Q: What does PET-OMAD-S (machine-learned potential) give for B2AsN [P-4m2]?
A: The volume is 9.5 Å³ per atom.

Task: estimate the GGA-PBEsol result for Al2PSb [P-4m2] (-2% [100] uniaxial strain).
Answer: longitudinal sound velocity vl (polycrystalline) 5.775 km s⁻¹, polycrystalline shear wave velocity 3.184 km s⁻¹ and ΘD (elastic) 365.3 K

Task: estimate the GGA-PBE result for AgRhCu2 [P3m1].
Answer: volume 14.1 Å³ per atom

Task: estimate the PET-OMat-S (machine-learned potential) result for sinoite (Si2N2O) (at 3 GPa).
Answer: volume 11.9 Å³ per atom
In experiments on Si2N2O (Cmc21) at ambient pressure, the volume is 11.76 Å³/atom (diffraction).

Task: estimate the GGA-PBE result for GaBP2 [P3m1] (+2% biaxial strain in (0001), no Poisson relaxation).
Answer: theoretical lowest direct bandgap 0.856 eV

Q: What does GGA-PBEsol give for SrZnSbF [P4/nmm]?
A: The incompressibility is 51 GPa.

Task: estimate the PBE0@PBE result for Mg3S2Se [I-4m2].
Answer: theoretical lowest direct bandgap 4.678 eV

Q: What does PET-OMAD-S (machine-learned potential) give for AlIn2As3 [I-4m2] (remark: without LO-TO splitting)?
A: The ω_max(Γ) is 338 cm-1.

Task: estimate the optB88-vdW result for fluorite-type In2Au (at 2 GPa).
Answer: mean density of states in a window of roughly ±0.2 eV centred on EF 0.340 states/eV per atom and Fermi velocity averaged over the Fermi surface 11.85 10⁵ m/s

Q: What does LDA give for Pd [Fm-3m]?
A: The volume is 14.2 Å³ per atom.
When Pd (Fm-3m) is measured, the volume is 14.75 Å³/atom (diffraction).

Q: What does GGA-PBE give for rock-salt SrS [Fm-3m]?
A: The Poisson's ratio νH in the Hill approximation is 0.228, the longitudinal sound velocity vl (polycrystalline) is 5.074 km s⁻¹, the polycrystalline shear wave velocity is 3.013 km s⁻¹ and the ΘD (elastic) is 327.6 K.

Q: What does GGA-PBEsol give for rock-salt TiC [Fm-3m] (at 6 GPa)?
A: The volume is 9.7 Å³ per atom.
In the lab, TiC (Fm-3m) at ambient pressure shows a volume of 10.13 Å³/atom (diffraction).

Q: What does LDA (VWN) give for MoWSi4 [Cmmm] (remark: doubtful)?
A: The mean density of states in a window of roughly ±0.2 eV centred on EF is 0.086 states/eV per atom.

Q: What does GGA-PBEsol give for Al2CuPt [P3m1]?
A: The C33 is 267.0 GPa, the C44 is 41.64 GPa, the ħω_p (directional average) is 6.439 eV, the Drude ħω_p (ab-plane component) is 6.072 eV, the intraband plasma frequency ωp (E ∥ c) is 7.116 eV and the Poisson's ratio νH in the Hill approximation is 0.357.

Q: What does PET-OMAD-S (machine-learned potential) give for SnPbSe2 [R-3m]?
A: The ΔHf is -0.48 eV atom⁻¹.

Q: What does LDA give for ScZr2B6 [R-3m]?
A: The volume is 9.8 Å³ per atom.

Q: What does EAM (force field) give for B2 MoTa?
A: The longitudinal sound velocity vl (polycrystalline) is 4.923 km s⁻¹, the polycrystalline shear wave velocity is 2.511 km s⁻¹ and the ΘD (elastic) is 327.6 K.

Task: estimate the r²SCAN result for Cu2BeS2 [I4/mmm].
Answer: volume 14.5 Å³ per atom

Task: estimate the HSE06@PBE result for AgNCO [R3m] (lattice fixed to that of NaNCO).
Answer: theoretical lowest direct bandgap 3.309 eV

Q: What does PET-OMat-S (machine-learned potential) give for hcp Hf [P63/mmc] (+2.25% shear strain between [1-100] and [11-20])?
A: The strain energy per atom is 2.117 meV/atom and the shearing stress is 1.349 GPa.

Task: estimate the GGA-PBEsol result for TaP [P-6m2] (lattice fixed to that of MoP).
Answer: basal-plane resistivity due to electron-phonon scattering at 300 K 19.75 μΩ·cm, ρph(300 K) along c 9.162 μΩ·cm, electron-phonon coupling strength λ 0.082 and 300 K electron mean free path 29.12 nm
When unstrained TaP (I41md) is measured, the resistivity is 77.98 μΩ cm (single crystal, in the basal plane, 300 K, dc transport in a PPMS).

Task: estimate the r2SCAN+D3(BJ) result for CsCl-type CsI.
Answer: volume 47.6 Å³ per atom
In the lab, it shows a volume of 47.62 Å³/atom (diffraction).

Q: What does GGA-PBEsol give for rock-salt ZrN (at 7.5 GPa)?
A: The electrical resistivity at 300 K is 10.1 μΩ·cm.
Experimentally, ZrN (cubic, Fm-3m) at ambient pressure has a resistivity of 21.1 μΩ cm.

Task: estimate the r²SCAN result for rock-salt LiCl [Fm-3m] (+1.2% (001) biaxial strain) (remark: doubtful).
Answer: directionally averaged hole effective mass (harmonic mean) 1.147 mₑ

Task: estimate the GGA-PBEsol result for AlRu3 [Pm-3n] (remark: doubtful).
Answer: mean density of states in a window of roughly ±0.2 eV centred on EF 1.169 states/eV per atom

Task: estimate the GGA-PBEsol result for calcite-type MgCO3.
Answer: directionally averaged hole effective mass (harmonic mean) 3.155 mₑ

Q: What does LDA give for Pt [Fm-3m] (+2.4% biaxial strain in the (001) plane)?
A: The volume is 15.0 Å³ per atom.
In experiments on unstrained Pt (Fm-3m), the volume is 15.08 Å³/atom (diffraction).

Q: What does PET-OMAD-S+D3(BJ) (machine-learned potential) give for YSc2InN4 [Cmmm]?
A: The ΔHf is -1.54 eV atom⁻¹.

Q: What does GGA-PBE give for NaTl-type InNa (+2.4% biaxial strain in (001), no Poisson relaxation)?
A: The mean density of states in a window of roughly ±0.2 eV centred on EF is 0.279 states/eV per atom, the Fermi velocity averaged over the Fermi surface is 7.103 10⁵ m/s, the strain energy per atom is 3.078 meV/atom and the average in-plane stress (σxx + σyy)/2 (tensile > 0) is 1.029 GPa.

Task: estimate the GGA-PBE result for cubic perovskite CaCsF3 [Pm-3m].
Answer: Hill-averaged shear modulus GH 27.05 GPa, isotropic Young's modulus in the Voigt–Reuss–Hill (VRH) scheme 68.18 GPa, C11 92.50 GPa, C12 24.80 GPa and C44 23.28 GPa
In experiments on it, the shear modulus is 30.6 GPa (Voigt average of measured elastic constants), the C11 is 102 GPa, the C12 is 25.3 GPa and the C44 is 25.5 GPa.

Q: What does GGA-PBEsol give for B3N2As [I-4m2] (-3% [100] uniaxial strain)?
A: The volume is 7.9 Å³ per atom.

Q: What does GGA-PBEsol give for HgK2O2 [I4/mmm] (remark: doubtful)?
A: The directionally averaged hole effective mass (harmonic mean) is 2.615 mₑ.